r²SCAN+rVV10 gives Au substituting for Pt in VRuFePt (space group Pmmm) (1 in 8) (remark: doubtful: it includes the strain energy of another functional's geometry) a substitutional energy of 0.92 eV. PBEsol gives a (11-20) thin film of TiRhGe (film thickness ~9 Å, plane indexed on the ordered lattice, Ir replacing the outermost Rh atoms) a density of electronic states g(E) within roughly 0.2 eV on either side of the Fermi level of 0.795 states/eV per atom. HSE06 predicts that the point defect Bi_Sn in Li2SnI4 (space group P-1) (sublattice concentration 1/5) has a total spin moment m_s of the cell of 1 μB and a highest spin moment of any atom of 0.539 μB. GW (G₀W₀@PBE) predicts that a zircon ScVO4(110) slab (slab thickness = 4.8 Å) has a computed direct gap E_g,dir of 5.876 eV. When bulk ScVO4 (I41/amd) is measured, the optical gap is 3.49 eV (77 K, lowest band of the luminescence excitation spectrum).